DFT results

PET-OMAD-S (machine-learned potential) gives Ta (space group Im-3m) a longitudinal sound velocity vl (polycrystalline) of 3.528 km s⁻¹, an aggregate shear-wave velocity VS of 1.230 km s⁻¹ and a θD^el of 159.9 K. Experiment gives it a longitudinal speed of sound of 4240 m/s, or 4.24 km/s (bcc (A2)), a transverse speed of sound of 2036 m/s, or 2.036 km/s (293 K) and a Debye temperature of 240 K (calorimetric, limit at 0 K). PET-OMAD-S (machine-learned potential) predicts that half-Heusler MgNiBi (space group #216) has a longitudinal sound velocity vl (polycrystalline) of 3.917 km s⁻¹, an aggregate shear-wave velocity VS of 2.225 km s⁻¹ and a θD^el of 272.9 K. PET-OMAD-S (machine-learned potential) gives ZnO (space group F-43m) a longitudinal sound velocity vl (polycrystalline) of 5.824 km s⁻¹, an aggregate shear-wave velocity VS of 2.593 km s⁻¹ and a θD^el of 382.7 K. As measured, ZnO (P63mc) has a transverse speed of sound of 2868 m/s (ceramic, conventionally sintered, extrapolated to zero porosity, ultrasonic velocity) and a Debye temperature of 414 K (calorimetric, T→0 limit from published cryogenic heat capacities). As measured, ZnO (hexagonal, point group 6mm, P63mc) has a longitudinal speed of sound of 6400 m/s (single crystal, extensional mode). DFT (PBEsol) predicts that ZrPtGe (space group #216) (ε_biax = -1% in the (111) plane) has a longitudinal sound velocity vl (polycrystalline) of 4.950 km s⁻¹, an aggregate shear-wave velocity VS of 2.515 km s⁻¹ and a θD^el of 314.8 K. DFT (PBEsol) gives ordered Mg0.75Zn0.25O (space group #221) (ε_biax = -3% in the (001) plane) a longitudinal sound velocity vl (polycrystalline) of 8.743 km s⁻¹, an aggregate shear-wave velocity VS of 5.143 km s⁻¹ and a θD^el of 812.3 K. PET-OMAD-S (machine-learned potential) gives cubic TiC (12 GPa) a longitudinal sound velocity vl (polycrystalline) of 9.349 km s⁻¹, an aggregate shear-wave velocity VS of 5.389 km s⁻¹ and a θD^el of 841.6 K. Experimentally, TiC (Fm-3m) at ambient pressure has a longitudinal speed of sound of 10.12 km/s (ceramic, ultrasonic pulse-echo), a transverse speed of sound of 6.1 km/s (ceramic, 96% dense, pulse-echo ultrasonic) and a Debye temperature of 845 K (calorimetric). DFT (PBEsol) predicts that ordered Zr0.75Ti0.25C (space group #221) has a longitudinal sound velocity vl (polycrystalline) of 8.566 km s⁻¹, an aggregate shear-wave velocity VS of 5.178 km s⁻¹ and a θD^el of 741.9 K. PET-OMAD-S (machine-learned potential) predicts that TiCu2Al (space group #225) (16 GPa) has a longitudinal sound velocity vl (polycrystalline) of 6.524 km s⁻¹, an aggregate shear-wave velocity VS of 3.153 km s⁻¹ and a θD^el of 461.0 K. PET-OMAD-S (machine-learned potential) gives rock salt LaSe a longitudinal sound velocity vl (polycrystalline) of 4.085 km s⁻¹, an aggregate shear-wave velocity VS of 1.688 km s⁻¹ and a θD^el of 188.9 K. As measured, it has a Debye temperature of 231 K (NaCl type, calorimetric, from specific heat at helium temperatures). PET-OMAD-S (machine-learned potential) predicts that zinc blende BN (5 GPa) has a longitudinal sound velocity vl (polycrystalline) of 15.36 km s⁻¹, an aggregate shear-wave velocity VS of 9.809 km s⁻¹ and a θD^el of 1789 K. Measurements on BN (F-43m) at ambient pressure find a Debye temperature of 1860 K (calorimetric, T→0 limit from published cryogenic heat capacities). Measurements on BN (zinc blende, F-43m) at ambient pressure find a transverse speed of sound of 11200 m/s (orientational average, inelastic X-ray scattering). Measurements on BN (zincblende, F-43m) at ambient pressure find a longitudinal speed of sound of 16420 m/s (orientational average, from measured elastic moduli). DFT (PBEsol) gives LaY3S4 (space group Pm-3m) a longitudinal sound velocity vl (polycrystalline) of 5.551 km s⁻¹, an aggregate shear-wave velocity VS of 2.944 km s⁻¹ and a θD^el of 352.5 K. GFN1-xTB (tight binding) gives ordered AlAs0.25P0.75 (space group #215) a longitudinal sound velocity vl (polycrystalline) of 6.628 km s⁻¹, an aggregate shear-wave velocity VS of 3.659 km s⁻¹ and a θD^el of 437.0 K. PET-OMAD-S (machine-learned potential) gives B2 LuZn (space group Pm-3m) a longitudinal sound velocity vl (polycrystalline) of 3.521 km s⁻¹, an aggregate shear-wave velocity VS of 1.933 km s⁻¹ and a θD^el of 236.0 K. DFT (PBEsol) predicts that ZnSiN2 (space group #156) (ε_biax = +2% in the (0001) plane) has a longitudinal sound velocity vl (polycrystalline) of 7.792 km s⁻¹, an aggregate shear-wave velocity VS of 4.385 km s⁻¹ and a θD^el of 658.3 K. DFT (PBEsol) predicts that PtAuCu6 (space group #225) has a longitudinal sound velocity vl (polycrystalline) of 4.668 km s⁻¹, an aggregate shear-wave velocity VS of 2.344 km s⁻¹ and a θD^el of 336.7 K. DFT (PBEsol) predicts that AlSb (ε_biax = +3% in the (110) plane) has a longitudinal sound velocity vl (polycrystalline) of 4.489 km s⁻¹, an aggregate shear-wave velocity VS of 2.646 km s⁻¹ and a θD^el of 279.7 K. As measured, unstrained AlSb (F-43m) has a longitudinal speed of sound of 4.91 km/s and a transverse speed of sound of 2.84 km/s. As measured, unstrained AlSb (zincblende, F-43m) has a Debye temperature of 292 K (300 K).